First-principles data

With r2SCAN, we obtain for LaPt₃B (P6/mmm, No. 191) (-0.8% isotropic strain within the (0001) plane) a calculated band gap of 0.00 eV.
With PBE, we obtain for PbZnS₂ (R3̄m, No. 166) an average volume per atom of 21.4 A^3/atom.
Calculations on Ag₂CuSn (P3m1, No. 156) with PET-OMat-S (machine-learned potential) (remark: without LO-TO splitting) yield an ω_max(Γ) of 180 cm^-1.
Calculations on 24R-carborundum (under uniaxial strain of +1.5% in the [112̄0] direction) with Vashishta (force field) yield an average volume per atom of 10.4 A^3/atom. In the lab, unstrained SiC (24-layer polytype, R3m) shows a volume of 10.37 Å³/atom (diffraction).
With PBEsol, we obtain for HfZrN2 (P-6m2) (+1.6% biaxial strain in the (0001) plane) (remark: doubtful) a mean magnitude of the group velocity on the Fermi surface of 4.711 10⁵ m/s.
With PBEsol, we obtain for CuAl₃ (Pm3̄m, No. 221) a stiffness matrix element C44 of 30.17 GPa, a Poisson's ratio from the Hill-averaged bulk and shear moduli of 0.328, a speed of sound (longitudinal, polycrystalline) of 6.142 km/s, a polycrystalline shear wave velocity of 3.108 km/s and a Debye temperature from elastic constants of 422.4 K.
Calculations on Sc2Ni2N3I3 (P-6m2) with PBE yield an average volume per atom of 19.2 A^3/atom.
With CHGNet 0.3.0 (machine-learned potential), we obtain for galaxite (manganese(II) aluminate) an average volume per atom of 10.2 A^3/atom.
With PBE, we obtain for titanium monosilicide (TiSi) (Cmmm, No. 65) (uniaxial [001] strain of +1.5%, laterally clamped) a lowest zone-center optical phonon frequency (negative if imaginary) of 114.2 cm^-1.
Calculations on AgInSn (Cm, No. 8) (-2% isotropic strain within the (010) plane) with PBE (remark: doubtful) yield a mean magnitude of the group velocity on the Fermi surface of 10.31 10⁵ m/s and an E_strained − E_unstrained of 4.435 meV/atom.
With HSE06, we obtain for zinc germanium dinitride (ZnGeN₂) (R3m, No. 160) a calculated band gap of 0.30 eV. Experimentally, ZnGeN2 (Pna21) has a band gap of 3.4 eV (photoluminescence).
Calculations on PbCaHf₂O₆ (P4/mmm, No. 123) (at p = 3 GPa) with PBEsol yield a calculated min. direct gap of 3.443 eV.